Computed values

LAK predicts that fcc Hf has a Debye temperature from elastic constants of 247.2 K. As measured, Hf (hex, P63/mmc) has a Debye temperature of 252 K.

PET-OMat-S+D3(BJ) (machine-learned potential) predicts that YAl2InN4 (Pmm2, #25) (remark: without LO-TO splitting) has a highest Γ-point phonon frequency of 679 1/cm.

PBEsol gives Cr3TaCN3 (P3m1) a theoretical density of 9.312 g/cm³, a mean NN distance of 2.038 Å, an a of 2.761 Å, a c-axis length of 10.56 Å and a ⟨d⟩ from the Ta site to its 6 NNs of 2.204 Å.

r2SCAN gives Au7Cu3 (C2, #5) (remark: doubtful: it includes the strain energy of another functional's geometry) a formation enthalpy of 0.0 eV/atom.

PBEsol predicts that Cu8O3S (P-42m, #111) has a calculated energy band gap of 0.7 eV.

PBE predicts that α-MnTe (+0.5% uniaxial strain along [1-100]) has an a of 4.101 Å, a c-axis length of 6.394 Å, a theoretical density of 6.529 g/cm³, a mean NN distance of 2.851 Å, a minimum distance from Te to its nearest neighbors of 2.851 Å and a largest Te–ligand distance in the first coordination shell of 2.859 Å. In experiments on unstrained MnTe (α, NiAs type, P63/mmc), a = 4.147, c = 6.711 Å (298 K) and the density is 6.062 g/cm³ (298 K, X-ray unit cell volume).

LAK predicts that LiBOTe (Pmm2, #25) (remark: doubtful: it includes the strain energy of another functional's geometry) has a formation enthalpy of -0.7 eV/atom.

MACE-MPA-0 (machine-learned potential) predicts that Mn3ZnO4 (R-3m, #166) has a G_Hill of 52.69 GPa, an E_VRH of 143.5 GPa, a stiffness matrix element C11 of 264.0 GPa, a stiffness matrix element C12 of 143.7 GPa, a stiffness matrix element C13 of 118.4 GPa and a stiffness matrix element C33 of 268.6 GPa.

PBEsol predicts that InAl2Sb2As (P3m1, #156) has a theoretical density of 4.666 g/cm³, a mean NN distance of 2.593 Å, an a of 4.345 Å, a c-axis length of 10.61 Å and a ⟨d⟩ from the In site to its 4 NNs of 2.696 Å.

PBE gives a sheet of KGaSSe (remark: doubtful) a work function φ of 5.8 eV.

PET-OMat-S (machine-learned potential) predicts that Fe3Pt2Ni3 (Pmmm) (+1.5% shear strain between [100] and [010]) has an E(ε) − E(0) of 1.052 meV atom⁻¹ and a shear stress σs of 1.806 GPa.

r2SCAN gives SrMnCO2 (Pmmm) (+2% uniaxial strain along [100]) a DOS near EF (about ±0.4 eV) of 0.143 states/eV per atom and a largest on-site spin moment of 2.666 Bohr magnetons.

PBE predicts that PdNi5 (R32, #155) (spins alternating (10-10) planes) has a magnetization M of 0.0 μB per atom.

PBE predicts that In6AlGaS8 (Amm2) (-1.2% biaxial strain in the (010) plane) has a cell volume per atom of 27 Å³/atom.

WC gives TiW2NbSi4 (Pmm2, #25) (remark: doubtful: it includes the strain energy of another functional's geometry) a formation enthalpy of -0.3 eV/atom.

PBE gives Er2La3Mn2 (C2/c) a cell volume per atom of 28 Å³/atom.

LDA predicts that ordered In1.5Al0.5O3 (R3, #146) (-0.8% biaxial strain in the (0001) plane) has a calculated energy band gap of 2.0 eV.

PET-OMAD-S (machine-learned potential) gives Ag3Cu3Sn2 (Pm) (-3% biaxial strain in the (001) plane) an E(ε) − E(0) of 8.339 meV atom⁻¹ and an average in-plane stress (tensile positive) of -2.639 GPa.

MACE-MPA-0 (machine-learned potential) gives Ag2PdSn (Pm, #6) (+0.8% uniaxial strain along [100]) a cell volume per atom of 18 Å³/atom.

LDA gives SiGe (Pmma) (+2% biaxial strain in the (010) plane) a cell volume per atom of 21 Å³/atom.

HSEsol predicts that AlN has a calculated energy band gap of 5.3 eV. Measurements on it find a band gap of 6.2 eV (wurtzite, 300 K, direct).

r2SCAN gives MnCoAlSi (F-43m, #216) (-0.75% uniaxial strain along [111]) a calculated energy band gap of 0.0 eV.

LDA gives Li2CdSnS4 (Pmn21) (+3.6% biaxial strain in the (001) plane, other dimensions held) a me* of 0.24 mₑ.

Stillinger-Weber (force field) gives hexagonal ZnS (-1.2% biaxial strain in the (11-20) plane) a cell volume per atom of 20 Å³/atom. Experimentally, unstrained ZnS (P63mc) has a volume of 19.81 Å³/atom (diffraction).

PBE+U gives GdAg3P3 (Cmcm, #63) a cell volume per atom of 21 Å³/atom.

PBEsol+D3(BJ) predicts that GeSiO4 (P21212) (-1.2% biaxial strain in the (100) plane) has a calculated energy band gap of 3.6 eV.

vdW-DF predicts that Sr2Cu3O4Br2 (I4/mmm) (+1% uniaxial strain along [001]) has a magnetization M of 0.0 μB per atom.

PBE predicts that CdZnSe2 (P-4m2) (on the lattice of CdZnS2) has a mean NN distance of 2.425 Å and a ⟨d⟩ from the Se site to its 4 NNs of 2.467 Å.

WC predicts that a sheet of Ta2PdS6 has a DOS near EF (about ±0.2 eV) of 0.159 states/eV per atom.

rev-vdW-DF2 predicts that Ge2SbAlS5 (P3m1, #156) has a theoretical density of 4.086 g/cm³, a mean NN distance of 2.587 Å, an a of 3.737 Å, a c-axis length of 15.26 Å and a d_avg (S site to first-shell neighbours) of 2.666 Å.

PBEsol gives CsW2O6 (Fd-3m, #227) (-2% biaxial strain in the (001) plane) (remark: doubtful) a DOS near EF (about ±0.4 eV) of 0.500 states/eV per atom.

PBEsol predicts that NbRuRhCo (Pmmm, #47) (+3% biaxial strain in the (001) plane) has a cell volume per atom of 14 Å³/atom.